Simulation summary

With r2SCAN, we obtain for PdIrGe (space group P63mc) an electrical resistivity at 300 K of 9.8 μΩ·cm. With HSE06, we obtain for ordered Mg0.5Cd0.25Zn0.25Se (space group Amm2) a formation enthalpy of -1.10 eV per atom. Calculations on YCo4Ga (space group F-43m) with rMS-RPBEl yield a magnetic moment per atom of 0.73 μB/atom. Experiment gives YCo4Ga (alloy, P6/mmm) a saturation moment per atom of 0.7167 μB (4 K, magnetisation to 9 T). Calculations on KRb3AuICl2 (space group Pm) with r2SCAN+D3(BJ)-ATM yield a computed bandgap energy of 3.59 eV.